Calculated properties

Crystal, Space group, System, Functional, Remark, Result, experiment
WC-type VN, P-6m2, "(11-20) surface, 6.8 Å film", WC, -, work function φ 3.85 eV, VN (Fm-3m): work function = 3.56 eV
SnGeS4, I4_1/a, -, PBE+D3(BJ), doubtful, directionally averaged hole effective mass (harmonic mean) 1.656 m0, -
SrTa3C6, R3m, -, PET-MAD-S 1.6 (machine-learned potential), -, compression modulus 175 GPa, -
BiPd, P6_3/mmc, "neutral H in an interstitial position, supercell size: 32 atoms", GGA-PBEsol, -, density of states within about 0.4 eV of the Fermi energy 0.459 states/eV per atom, -
TiO2 (titanium(IV) oxide), P6_3/mmc, -, PET-OMat-S (machine-learned potential), -, volume per atom 24.8 A^3/atom, TiO2 (P42/mnm): volume = 10.40 Å³/atom (diffraction)
GeSi2N4, P2_1/m, "(010) surface plane, d_slab = 7.4 Å", PBE0@PBE, -, ionization potential (IP) 7.11 eV, -
FeBi2Se4, R-3m, -, rev-vdW-DF2, -, volume per atom 25.6 A^3/atom, -
TlGaTe2 (thallium gallium ditelluride), I4/mcm, "(100) surface plane, d_slab = 4.2 Å", DFT-LDA, -, calculated smallest direct gap 0.774 eV, -